| Formula | Symmetry | System | Theory | Remark | Result | measured |
|---|---|---|---|---|---|---|
| indium titanium copper oxide In3TiCu2O6 | C2/m | - | r2SCAN | - | computed band-gap energy 0.00 eV | - |
| AlSCl | R3m | - | LDA | - | Voigt–Reuss–Hill shear modulus 18.09 GPa; Young's modulus E in the Hill approximation 45.91 GPa; C11 96.85 GPa; C12 26.88 GPa; C13 10.61 GPa | - |
| Tl2SeCl4Br2 | I4/mmm | +3% biaxial strain in the (001) plane | r2SCAN | doubtful: two programs disagree under PBEsol | mh* (harmonic average over directions) 1.653 mₑ | - |
| lanthanum bismuth arsenide La2BiAs | P4/mmm | - | MACE-MPA-0 (machine-learned potential) | without LO-TO splitting | maximum zone-center phonon frequency (no LO-TO splitting) 137 1/cm | - |
| Zr-V-Co-Cu compound Zr2VCo2Cu | P2_1/m | - | r2SCAN | - | ΔEf -0.15 eV per atom | - |
| Mo2STe3 | P3m1 | P3m1 order with 18% unlike pairs | LDA | doubtful: a label or description may not fit the structure that was computed | computed band-gap energy 0.00 eV | - |
| tetragonal Mo5Si3 | I4/mcm | ε_[110] = +0.75%, uniaxial | r2SCAN | - | near-Fermi-level density of states (DOS, window half-width ≈ 0.4 eV) 0.610 states/eV per atom; strain energy Es 0.895 meV/atom; uniaxial stress σ (positive in tension) 2.801 GPa | - |
| calcium iridium lithium silicide Ca2Ir4LiSi3 | P-4m2 | - | vdW-DF3-opt2 | - | near-Fermi-level density of states (DOS, window half-width ≈ 0.2 eV) 0.342 states/eV per atom | - |
| BiO2 | I41/amd | - | r2SCAN | - | volume per atom 17.6 A^3/atom | BiO2 (P21/m): volume 23.80 Å³/atom (298 K, diffraction) |
| hafnium zirconium vanadium nitride Hf2ZrVN4 | Pmmm | - | optB86b-vdW | - | magnetic moment per atom 0.00 μB per atom | - |
| Cs2La2Bi2S | I4/mmm | on the lattice of Cs2Lu2Bi2S | r2SCAN | - | average distance from each atom to its closest neighbor 3.145 Å; average distance from the La site to its 2 nearest neighbors 2.590 Å | - |
| Mn-Pt compound MnPt3 | P6_3/mmc | - | PBEsol | - | mass density 18.22 g/cc; average distance from each atom to its closest neighbor 2.731 Å; unit-cell parameter a 5.465 Å; lattice constant c 4.511 Å; average distance from the Pt site to its 12 nearest neighbors 2.743 Å | - |
| ordered In0.6Al0.4P | R3m | - | HSE06 | - | computed Eg (direct) 2.168 eV; median optical transition energy 5.130 eV | In0.6Al0.4P (alloy, P63mc): band gap 2.23 eV (nanostructure, 300 K, photoluminescence) |
| C7H12Cl6N6O6 | C2 | under 3 GPa pressure | HSE06+D3(BJ) | - | computed Eg (direct) 5.368 eV | - |
| barium aluminum iron oxide Ba2Al3FeO8 | P3 | - | PBEsol+SOC | - | maximum atom-resolved spin moment 3.836 Bohr magnetons; magnitude of the largest atomic orbital magnetic moment 0.015 Bohr magnetons | - |
| Zr4C3P | R-3m | - | PET-OMat-S (machine-learned potential) | - | ΔEf -1.02 eV per atom | - |